The (010) surface plane of monoclinic CsZnAs (space group C2/m) (4.2 Å thick film) was studied in HSE06, where its ionisation energy equals 3.37 eV.
Within HSE06@PBE, the (110) surface plane of orthorhombic Cs2Te3 (space group Cmc2_1) (6.9 Å thick film) is found to have an ionisation energy of 4.43 eV.
Within HISS+SOC, the (001) surface plane of tetragonal SnS (space group P4/nmm) (5.7 Å thick film) is found to have an ionisation energy of 4.96 eV. Measurements on SnS (Pnma) find an ionisation energy of 4.71 eV (single crystal, 300 K, XPS).
The (001) surface of CdAs2 (space group P41212) (10.3 Å film) was studied in r2SCAN, where its ionisation energy equals 4.74 eV.
An isolated sheet of orthorhombic BaSeS (space group Cmcm) (number of layers: 1) was studied in HSE06+D3, where its ionisation energy equals 5.35 eV.
Within PBEsol, the (11-20) surface plane of rhombohedral MgCd3S2Se2 (space group R3m) (4.2 Å thick film) is found to have an ionisation energy of 5.99 eV.
The (110) surface of InGaSb2 (space group I-42d) (13.4 Å film) was studied in r2SCAN, where its ionisation energy equals 4.71 eV.
The (111) surface plane of cubic Rb2PdF6 (space group Fm-3m) (14.8 Å thick film) was studied in r2SCAN+D3(BJ)-ATM, where its ionisation energy equals 7.39 eV.
The (010) surface plane of orthorhombic NaO (space group Immm) (9.7 Å thick film) was studied in PBEsol, where its ionisation energy equals 3.69 eV.
The (010) surface plane of orthorhombic K2Ni3S4 (space group Fddd) (5.0 Å thick film) was studied in HSE06, where its ionisation energy equals 4.20 eV.
Within r2SCAN, the (10-11) surface plane of rhombohedral CaSnO3 (space group R-3) (13.6 Å thick film) is found to have an ionisation energy of 5.25 eV. In experiments on CaSnO3 (Pnma), the ionisation energy is 8.207 eV (film, 17 nm, in situ UPS).
The (11-20) surface plane of trigonal KPtO6I (space group P312) (7.8 Å thick film) was studied in r2SCAN+D3(BJ)-ATM, where its ionisation energy equals 6.49 eV.
Within rMS-RPBEl, the (100) surface plane of tetragonal CeCo2Ge2 (space group I4/mmm) (4.0 Å thick film) is found to have an ionisation energy of 4.07 eV.
Within N12-SX, the (100) surface plane of PbFCl-type TbOCl (3.9 Å thick film) is found to have an ionisation energy of 7.21 eV.
An isolated sheet of Pt3TeS4Se was studied in r2SCAN (remark: doubtful), where its ionisation energy equals 5.69 eV.
The (11-20) surface plane of rhombohedral FrNbF6 (space group R-3) (4.1 Å thick film) was studied in r2SCAN (remark: doubtful: this method may have relaxed the cell to another structure than the given one), where its ionisation energy equals 9.72 eV.